Within HSE06, Mg3H4O5 [P-3m1] is found to have a calculated max. energy gap near EF of 5.639 eV and a calculated highest occupied to lowest unoccupied eigenvalue gap of 5.639 eV.
Within LDA, a neutral Ga-site vacancy (V_Ga) (site 1 of 3) in InGa3Al2N6 [Cm] (36-atom cell) (remark: doubtful: the moment doesn't fit the electron count, so bands are partly filled on this k-mesh) is found to have a calculated max. energy gap near EF of 1.826 eV and a calculated highest occupied to lowest unoccupied eigenvalue gap of 0.000 eV.
Within HSE06, Si3Ge2Sn [P3m1] (under +1% of biaxial strain in the (0001) plane (on the ordered crystal's own axes)) is found to have a calculated max. energy gap near EF of 0.724 eV and a calculated highest occupied to lowest unoccupied eigenvalue gap of 0.724 eV.
Within PBE+D3(BJ), a neutral S antisite on the Sn site (S_Sn) (site 1 of 3) in TiSn3S5Se3 [P3m1] (36-atom cell) is found to have a calculated max. energy gap near EF of 0.278 eV and a calculated highest occupied to lowest unoccupied eigenvalue gap of 0.278 eV.
ScGe2SbTe5 [P3m1] was studied in PBEsol0, where its calculated max. energy gap near EF equals 1.210 eV and its calculated highest occupied to lowest unoccupied eigenvalue gap equals 1.210 eV.
Within HSE06@PBE, a substitutional P impurity at the S site (P_S) (site 1 of 2) in LiHS [Pmc21] (1 in 8) is found to have a calculated max. energy gap near EF of 2.164 eV, a calculated highest occupied to lowest unoccupied eigenvalue gap of 1.556 eV, a net spin magnetisation per cell of 1 μ_B and a maximum local spin moment of 0.289 μ_B.
Within PBE+D3(BJ), a neutral Si vacancy (site 4 of 4) in GeSi2N4 [Pm] (28-atom cell) is found to have a calculated max. energy gap near EF of 3.489 eV and a calculated highest occupied to lowest unoccupied eigenvalue gap of 0.000 eV.
A neutral Sr-site vacancy (V_Sr) in SrTiO3 [Amm2] (30-atom cell) was studied in r2SCANh (remark: doubtful: the moment doesn't fit the electron count, so bands are partly filled on this k-mesh), where its calculated max. energy gap near EF equals 2.694 eV, its calculated highest occupied to lowest unoccupied eigenvalue gap equals 0.000 eV, its net spin magnetisation per cell equals 0.999 μ_B and its maximum local spin moment equals 0.141 μ_B. When undoped SrTiO3 (Pm-3m) is measured, the band gap is 3.2 eV (bulk).
Within PBEsol, Ce on the Ge site (site 5 of 5) in SiGe$_{5}$N$_{8}$ [Pm, monoclinic] (1 in every 10 substituted) is found to have a calculated max. energy gap near EF of 1.420 eV and a calculated highest occupied to lowest unoccupied eigenvalue gap of 1.420 eV.
MgGeP2 [I-42d] was studied in HSE06@PBE, where its calculated max. energy gap near EF equals 2.111 eV and its calculated highest occupied to lowest unoccupied eigenvalue gap equals 2.111 eV. Experimentally, MgGeP2 (sphalerite, F-43m) has a band gap of 2.0 eV.
A neutral O-site vacancy (V_O) in γ-LiBO2 (32-atom cell) was studied in r²SCAN, where its calculated max. energy gap near EF equals 5.793 eV and its calculated highest occupied to lowest unoccupied eigenvalue gap equals 5.793 eV. When undoped LiBO2 (P21/c) is measured, the optical gap is 7.56 eV (vacuum-UV transmission cutoff).
Within LDA, Sn substituting for Bi in a sheet of Bi2Sb2S3Te3 (1 in 4) is found to have a calculated max. energy gap near EF of 0.253 eV and a calculated highest occupied to lowest unoccupied eigenvalue gap of 0.000 eV.